Calculated properties

| formula | space group | system | theory | remark | result | observed |
|---|---|---|---|---|---|---|
| tantalum phosphide TaP | I4<sub>1</sub>md, no. 109 | +3.38% shear, axes [100] and [001] | PBEsol | without LO-TO splitting | highest optical phonon frequency at Γ 413 1/cm | unstrained TaP (non-centrosymmetric body-centred tetragonal (NbAs type), I41md): highest zone-centre phonon 410.9 cm⁻¹ (single crystal, 300 K, polarized micro-Raman) |
| indium gallium aluminum nitride InGa<sub>3</sub>Al<sub>2</sub>N<sub>6</sub> | Cm, no. 8 | under biaxial strain of +3% in the (001) plane | LDA | - | longest In bond length in the first coordination shell 2.141 angstrom; ε<sub>⊥</sub> (normal to the (001) plane) -2.447 % | - |
| BaFe<sub>2</sub>Al<sub>9</sub> intermetallic | P6/mmm, no. 191 | -1.5% (0001) biaxial strain, out-of-plane dimension fixed | MS2 | doubtful | mean density of states in a window of roughly ±0.4 eV centred on E<sub>F</sub> 0.505 states/eV per atom | - |
| spinel MgFe<sub>2</sub>O<sub>4</sub> | - | - | PBEsol | not the ground state | magnetic moment 1.2 Bohr magnetons per atom | saturation moment per atom 0.157 μB (spinel) |
| Li<sub>2</sub>Ga intermetallic | Cmcm, no. 63 | under biaxial strain of +0.5% in the (010) plane | r²SCAN | - | mean density of states in a window of roughly ±0.2 eV centred on E<sub>F</sub> 0.213 states/eV per atom; energy difference ΔE with respect to the unstrained lattice 0.013 meV/atom; average in-plane stress (tensile positive) 0.386 GPa | - |
| InAl3As4 | Amm2 | - | GW (G0W0 from PBE) | - | computed smallest valence-to-conduction band gap at the same k-point 1.840 eV | - |
| europium cadmium silicide Eu<sub>2</sub>CdSi<sub>3</sub> | Fddd, no. 70 | - | PBE+U | - | cell volume per atom 24 Å³ per atom | - |
| barium lead zirconium oxide Ba<sub>4</sub>PbZr<sub>5</sub>O<sub>15</sub> | Cmmm, no. 65 | - | PBE | without LO-TO splitting | highest optical phonon frequency at Γ 746 1/cm | - |
| Mg2Ni3O8 | P63mc | - | HSE06 | - | computed smallest valence-to-conduction band gap at the same k-point 2.200 eV | - |
| hafnium zirconium titanium nitride Hf<sub>2</sub>ZrTiN<sub>4</sub> | P2/m, no. 10 | +2% (100) biaxial strain, out-of-plane dimension fixed | PBEsol | - | computed bandgap energy 0.0 eV | - |
| calcium copper oxide CaCu<sub>2</sub>O<sub>2</sub> | I4<sub>1</sub>/amd, no. 141 | +2.25% shear, axes [110] and [001] | PET-OMAD-S (machine-learned potential) | - | energy difference ΔE with respect to the unstrained lattice 0.449 meV/atom; shear stress τ 0.521 GPa | - |
| ruthenium iron silicide RuFe<sub>3</sub>Si<sub>4</sub> | R3, no. 146 | - | PET-OMat-S (machine-learned potential) | - | cell volume per atom 12 Å³ per atom | - |
| Pd3Nb2S8 | Pbam | - | rev-vdW-DF2 | - | computed bandgap energy 0.7 eV | - |
| PdNi<sub>6</sub>Al intermetallic | P4/mmm, no. 123 | under biaxial strain of +1.6% in the (001) plane | EAM (force field) | - | energy difference ΔE with respect to the unstrained lattice 2.364 meV/atom; average in-plane stress (tensile positive) 1.857 GPa | - |
| InAlGa2N3P | Pm | -1% biaxial strain in the (001) plane | RPBE | - | cell volume per atom 15 Å³ per atom | - |
| AlB<sub>3</sub>N<sub>4</sub> | Amm2, no. 38 | - | rVV10 | - | a 2.651 angstrom; cell length b 13.18 angstrom; lattice constant c 9.426 angstrom; mass per unit volume 2.328 g/cc; mean nearest-neighbour (NN) spacing 1.518 angstrom | - |
| yttrium scandium aluminum nitride YSc<sub>2</sub>Al<sub>2</sub>N<sub>5</sub> | Imm2, no. 44 | - | PET-MAD-S 1.6+D3(BJ) (machine-learned potential) | - | cell volume per atom 11 Å³ per atom | - |
| indium gallium aluminum arsenide In<sub>2</sub>GaAlAs<sub>4</sub> | Pmm2, no. 25 | under biaxial strain of -2.4% in the (100) plane | PBE+D4 | - | energy difference ΔE with respect to the unstrained lattice 11.65 meV/atom; average in-plane stress (tensile positive) -3.065 GPa | - |
| molybdenum vanadium selenide MoV<sub>3</sub>Se<sub>8</sub> | C2/m, no. 12 | under biaxial strain of -1.6% in the (001) plane | PET-OMat-S (machine-learned potential) | - | energy difference ΔE with respect to the unstrained lattice 4.659 meV/atom; average in-plane stress (tensile positive) -2.489 GPa | - |
| YCu intermetallic | Pm-3m, no. 221 | constrained to the YRh lattice | PBEsol | without LO-TO splitting | highest optical phonon frequency at Γ 158 1/cm | - |
| hafnium zirconium titanium telluride HfZrTiTe<sub>6</sub> | P3m1, no. 156 | under biaxial strain of -1.5% in the (0001) plane | PBE+D3(BJ) | - | ε<sub>⊥</sub> (normal to the (0001) plane) 0.868 % | - |
| Sr2TiMoS6 | I4/m | - | LAK | - | mean density of states in a window of roughly ±0.2 eV centred on E<sub>F</sub> 0.257 states/eV per atom; spin polarization near E<sub>F</sub> 93.18 %; maximum site-projected spin moment 1.633 Bohr magnetons | - |
| PbSiP<sub>2</sub> | R3m, no. 160 | - | PBE+D3(BJ) | without LO-TO splitting | highest optical phonon frequency at Γ 536 1/cm | - |
| greenockite (CdS) | - | under biaxial strain of +1% in the (0001) plane | PBE | - | lowest optical phonon frequency at Γ (imaginary shown as negative) 50.69 1/cm | - |
| aluminum antimonide AlSb | - | - | HSE06@PBE | - | computed bandgap energy 1.8 eV | band gap 1.6 eV |
| T′-La<sub>4</sub>Ni<sub>3</sub>O<sub>8</sub> | - | under biaxial strain of +1% in the (001) plane | revPBE | - | magnetic moment 0.1 Bohr magnetons per atom | - |
| TaRuIrCo intermetallic | Pmmm, no. 47 | - | MACE-MPA-0 (machine-learned potential) | - | bulk modulus B 298 GPa | - |
| CrGeTe<sub>3</sub> | - | ultrathin sheet, constrained to the CrSiTe<sub>3</sub> lattice | LDA | - | magnetic moment 0.6 Bohr magnetons per atom | - |
| CdSnAs2 | R-3m | - | PBE+D3(BJ) | - | cell volume per atom 23 Å³ per atom | - |
| B2NP | Cmm2 | - | PBEsol0 | - | computed bandgap energy 2.0 eV | - |
| bismuth titanium oxide BiTiO<sub>3</sub> | Pm-3m, no. 221 | - | revTPSS | - | mean density of states in a window of roughly ±0.2 eV centred on E<sub>F</sub> 0.455 states/eV per atom | - |
| hafnium titanium oxide HfTi<sub>3</sub>O<sub>8</sub> | P2/m, no. 10 | under biaxial strain of -1.2% in the (001) plane | GFN1-xTB (tight binding) | - | energy difference ΔE with respect to the unstrained lattice 2.064 meV/atom; average in-plane stress (tensile positive) -2.795 GPa | - |